Calculated properties

Calculations on gamma-InSe (R3m) (-3% uniaxial strain along [1-100], other dimensions held) with rVV10 (remark: doubtful: the gap is so narrow that the bands may be crossed or inverted) yield a theoretical energy gap of 0.12 eV. In experiments on unstrained InSe (rhombohedral, R3m), the band gap is 1.32 eV (indirect).
Calculations on rock-salt zinc(II) oxide (Fm-3m, #225) (-0.75% uniaxial strain along [001]) with mTASK yield a theoretical energy gap of 2.20 eV. Experimentally, unstrained ZnO (P63mc) has a band gap of 3.2 eV (300 K).
Calculations on Al$_4$CS$_4$ (Cmc2$_1$, #36) with DD-RSH-CAM yield a theoretical energy gap of 4.12 eV.
With r²SCAN+SOC, we obtain for PdAu$_2$Sn$_4$ (R-3m, #166) (+2% uniaxial strain along [0001]) a theoretical energy gap of 0.00 eV.
With HSE06, we obtain for bismuth antimonate (BiSbO$_4$) (I4$_1$/a, #88) a theoretical energy gap of 3.72 eV.
Calculations on PtSeSO$_8$ (Cm, #8) (+1.6% biaxial strain in the (010) plane, other dimensions held) with MGGAC yield a theoretical energy gap of 2.69 eV.
With HSE06, we obtain for YAg$_2$GaS$_4$ (I-4, #82) a theoretical energy gap of 2.77 eV.
With CAM-B3LYP, we obtain for Sn$_2$PtS$_5$Se (P3m1, #156) a theoretical energy gap of 3.96 eV.
With HSE06, we obtain for YRhAuCd (Pmmm) a theoretical energy gap of 0.00 eV.
Calculations on Au3CuAg2 (C2/m) (-1.5% uniaxial strain along [010]) with rev-vdW-DF2 yield a theoretical energy gap of 0.00 eV.
With HSE06, we obtain for InAl5 (P4/mmm) a theoretical energy gap of 0.00 eV.
Calculations on Ti$_5$MoC$_3$N$_3$ (P3m1, #156) with optB88-vdW yield a theoretical energy gap of 0.00 eV.
With HSE06, we obtain for BaSr3Co2Pd2N2 (Fmmm) (-0.5% biaxial strain in the (010) plane) a theoretical energy gap of 0.00 eV.
With HSE06, we obtain for BaPbS$_2$ (Pm, #6) (on the lattice of BaSnS2) a theoretical energy gap of 1.91 eV.
With HSE06, we obtain for Sr$_3$GeO (Imma, #74) a theoretical energy gap of 0.58 eV.
Calculations on Nb$_4$Rh$_4$Bi$_3$Sb (P-43m, #215) with HSE06 yield a theoretical energy gap of 0.00 eV.
With HSE06, we obtain for LiNbO3-type zinc metastannate (R3c, #161) (+3% biaxial strain in the (11-20) plane, other dimensions held) a theoretical energy gap of 2.60 eV. In the lab, unstrained ZnSnO3 (R3c) shows a band gap of 3.4 eV.
Calculations on AuGaS2 (I-42d) with rev-vdW-DF2 yield a theoretical energy gap of 0.00 eV.
Calculations on K$_4$H$_4$TeS$_3$ (P1, #1) with vdW-DF3-opt2 yield a theoretical energy gap of 1.05 eV.
Calculations on B$_3$P$_2$Sb (P3m1, #156) with LDA (remark: doubtful: the gap is so narrow that the bands may be crossed or inverted) yield a theoretical energy gap of 0.04 eV.
Calculations on CaMg$_2$Al$_2$Se$_6$ (P1, #1) with HSE06 yield a theoretical energy gap of 2.88 eV.
Calculations on MoV2S6 (R-3) (+1.6% uniaxial strain along [11-20]) with HSE06 yield a theoretical energy gap of 0.00 eV.
With HSE03, we obtain for SrAu$_2$GaSn (Imm2, #44) a theoretical energy gap of 0.00 eV.
With HISS, we obtain for Sn$_2$GePb$_2$ (R-3m, #166) a theoretical energy gap of 0.00 eV.
Calculations on vacancy-ordered double perovskite cesium hexaiodotellurate with r²SCAN+D3(BJ)-ATM yield a theoretical energy gap of 1.53 eV. In experiments on it, the optical gap is 1.59 eV (approximate, UV-visible diffuse reflectance).
Calculations on rubidium auride (RbAu) (Fm-3m, #225) (on the lattice of CsAu) with LC-ωPBE yield a theoretical energy gap of 6.97 eV.
With HSE12s, we obtain for CaNiC (P4$_2$/mmc, #131) (on the lattice of CaNiN) a theoretical energy gap of 0.00 eV.
Calculations on HfNbAl4 (F-43m) with HSE06 yield a theoretical energy gap of 0.00 eV.
With r2SCAN, we obtain for Na$_2$HOCl (P2$_1$/m, #11) a theoretical energy gap of 4.69 eV.
Calculations on HgSbO$_2$F (P2$_1$/m, #11) with DD-r²SCANH+SOC yield a theoretical energy gap of 2.65 eV.
Calculations on Si$_4$GeC$_3$ (P-43m, #215) (-0.8% biaxial strain in the (001) plane) with PBEsol yield a theoretical energy gap of 0.00 eV.
With HSE06, we obtain for cubic lanthanum dihydride (+2% biaxial strain in the (110) plane) a theoretical energy gap of 0.00 eV. When unstrained LaH2 (Fm-3m) is measured, the band gap is 0 eV (metallic, no gap).